- Ni2TiSi (Cmcm): r2SCAN meta-GGA V/N 12.3 Å³/atom
- YScAu4Al2 (R-3m): r2SCAN meta-GGA V/N 18.8 Å³/atom
- MnSn2TeO8 (Cmmm): r2SCAN+U V/N 11.9 Å³/atom
- C30H28N2O4S4 (P-1): r2SCAN+rVV10 V/N 9.8 Å³/atom
- Ca2Pd4BiSb3 (P-4m2): r2SCAN meta-GGA V/N 23.1 Å³/atom
- Cu(NO3)2·6H2O (P-1): r2SCAN+rVV10 V/N 8.2 Å³/atom; vs lab value: volume 8.55 Å³/atom (93 K, diffraction)
- MnCo2 (Cmmm): r2SCAN meta-GGA V/N 11.6 Å³/atom
- SrPtZn2Sn (Imm2): r2SCAN meta-GGA V/N 21.8 Å³/atom
- Ba2OsO5 (Pnma): r2SCAN meta-GGA V/N 15.0 Å³/atom
- Fr2RbYF6 (Fm-3m): r2SCAN meta-GGA V/N 22.9 Å³/atom
- LaYAg2 (P4/mmm): r2SCAN meta-GGA V/N 25.8 Å³/atom
- MgTi2Pd8 (C2/m): r2SCAN meta-GGA V/N 15.2 Å³/atom
- Nb8Ga (Fmmm): r2SCAN meta-GGA V/N 17.7 Å³/atom
- AgSbF6 (R-3): r2SCAN meta-GGA V/N 15.8 Å³/atom; vs lab value: AgSbF6 (Ia-3): volume 14.70 Å³/atom (diffraction)
- SrCrN3 (P21/m): r2SCAN meta-GGA V/N 13.7 Å³/atom
- Mn3GeO4 (Pmn21): r2SCAN+U V/N 13.8 Å³/atom